Formula & Symmetry & Case & observed & Functional & Remark & ΔE_f [eV per atom] \\
\hline
MgSe2Zn & P3m1, trigonal & - & - & RPBE+D3 & doubtful: it includes the strain energy of another functional's geometry & -0.9 \\
CrFePtNi & P4mm & - & - & PBEsol & doubtful: it includes the strain energy of another functional's geometry & 0.0 \\
Co7Si4 & P-6m2 & - & - & MACE-MPA-0 (machine-learned potential) & - & -0.4 \\
rock-salt SrSe & Fm-3m & - & formation enthalpy = -385.8 kJ/mol (298 K) & PBE & - & -2.1 \\
Bi2Sn3 & Pn-3m, cubic & - & - & PET-OMAD-S (machine-learned potential) & - & 0.2 \\
Co6LaSn4Y & P6/mmm, hexagonal & - & - & BLYP & - & 0.0 \\
AgNiP & Pnma, orthorhombic & - & - & PBE & - & -0.1 \\
HfO6Sr2Ta & I4/m, tetragonal & - & - & AM05 & - & -3.2 \\
LaSi2 & P4132, cubic & - & LaSi2 (I41/amd): formation enthalpy = -183 kJ/mol (298 K) & MACE-MPA-0 (machine-learned potential) & - & -0.5 \\
GaP & P-6m2 & - & GaP (F-43m): formation enthalpy = -103.2 kJ/mol (298 K, tin solution calorimetry) & AM05 & doubtful: it includes the strain energy of another functional's geometry & 0.1 \\
GePd2Si & P21, monoclinic & - & - & rev-vdW-DF2 & doubtful: it includes the strain energy of another functional's geometry & -0.3 \\
Bi2SSb2Te5 & - & 2D sheet & - & PET-OMat-S (machine-learned potential) & - & -0.2 \\
6H-CSi & P63mc, hexagonal & starting from the P63mc structure & formation enthalpy = -65.2 kJ/mol (6H, 298 K) & PBEsol & - & -0.3 \\
CoMn2Ni & Pmmm, orthorhombic & - & - & LDA & doubtful: it includes the strain energy of another functional's geometry & 0.0 \\
CuCd3Zn4O8 & Cm & - & - & RPBE & doubtful: it includes the strain energy of another functional's geometry & -1.0 \\
HgTe2Zn & P3m1, trigonal & - & - & optB88-vdW & doubtful: it includes the strain energy of another functional's geometry & -0.2 \\
Pb2FeTaO6 & Pmm2 & - & - & r²SCAN+rVV10 & not the ground state; doubtful: it includes the strain energy of another functional's geometry & -2.1 \\
AsGa3P2 & P3m1, trigonal & - & - & LDA & - & -0.4 \\
Hf2N2O & Cmc21 & - & - & SevenNet-0 (machine-learned potential) & - & -2.1 \\
AlAs6Ga4In & P3m1, trigonal & - & - & PET-MAD-S 1.6 (machine-learned potential) & - & -0.4 \\
CFe11LuTi & Imm2, orthorhombic & - & - & PBE & - & -0.1 \\
TaMoS3Se & P3m1 & - & - & rev-vdW-DF2 & - & -1.0 \\
Ba3MnO7Ta & Aea2, orthorhombic & - & - & PBE+U & - & -3.1 \\
Ti2MnCo & P4/mmm & - & - & PBE & - & -0.4 \\